1. Cu2SiS3 (space group P21/c): PBEsol, Reuss's bound at 300 K Reuss-averaged bulk modulus at room temperature (PBEsol) 62.4 GPa
2. Mg$_{2}$Si (space group Fm-3m, #225): PBEsol, Reuss's bound at 300 K Reuss-averaged bulk modulus at room temperature (PBEsol) 52.9 GPa; vs measured: bulk modulus = 55 GPa
3. Cr$_{2}$GaC MAX phase (space group P6$_{3}$/mmc, #194): PBEsol, Reuss's bound at 300 K Reuss-averaged bulk modulus at room temperature (PBEsol) 182.3 GPa; vs measured: bulk modulus = 188 GPa (powder, synchrotron XRD in a diamond anvil cell to 50 GPa)
4. MnSn$_{2}$ (space group I4/mcm, #140): PBEsol, Reuss's bound at 300 K Reuss-averaged bulk modulus at room temperature (PBEsol) 71.3 GPa
5. quaternary Heusler MnCoNiSn (space group F-43m): PBEsol, Reuss's bound at 300 K Reuss-averaged bulk modulus at room temperature (PBEsol) 161.4 GPa